How well do first-principles methods describe Eu2Si5N8 (Pmn21)?

Volume. Calculations give 12.05 Å³/atom with r²SCAN and 12.37 Å³/atom with PBE+U. Measurements give 12.11 Å³/atom (293 K, diffraction).